Simulation summary

Q: What does PET-OMat-S (machine-learned potential) give for In2SiBi2 (C2/m)?
A: The Voigt–Reuss–Hill shear modulus is 3.59 GPa, the modulus of elasticity (Hill average) is 10.45 GPa, the ν_VRH is 0.454, the longitudinal sound speed in the polycrystalline material is 2.367 km s⁻¹, the transverse elastic wave velocity in the polycrystal is 0.687 km s⁻¹ and the ΘD (elastic) is 75.49 K.

Task: estimate the HSE06 hybrid DFT result for PtRhCu10 (C2/m).
Answer: mean atomic volume 12.4 A^3/atom

Task: estimate the r2SCAN meta-GGA result for In2TlAl2Sb5 (Imm2).
Answer: lowest q = 0 optical phonon frequency ν_opt (minus sign if imaginary) 25.89 cm⁻¹

Q: What does DFT (PBEsol) give for Zn3PtSn8 (Pm-3m)?
A: The mean atomic volume is 23.8 A^3/atom.

Q: What does HSE06 hybrid DFT give for InGaAlN3 (Cm) (+0.8% biaxial strain in the (010) plane)?
A: The computed direct gap Eg,dir is 2.308 eV.

Task: estimate the RS-DDH result for K3LuBr6 (C2/m) (on the lattice of K3LaBr6).
Answer: computed direct gap Eg,dir 7.109 eV

Task: estimate the HSE06 hybrid DFT result for chalcopyrite CuBSe2 (I-42d) (+1.5% uniaxial strain along [110]).
Answer: computed band gap Eg 2.36 eV

Task: estimate the vdW-DF-cx result for PbCl4 (I-42m).
Answer: mean atomic volume 32.1 A^3/atom
Experimentally, PbCl4 (C2/c) has a volume of 30.40 Å³/atom (150 K, diffraction).